Computed values

Task: estimate the r2SCAN+U+rVV10 result for MnPt3O7 in R-3.
Answer: volume per atom 12.5 Å3/atom

Q: What does r²SCAN give for BaB2S4 in Cc?
A: The volume per atom is 21.6 Å3/atom.
Experiment gives BaB2S4 (Cc) a volume of 20.99 Å³/atom (diffraction).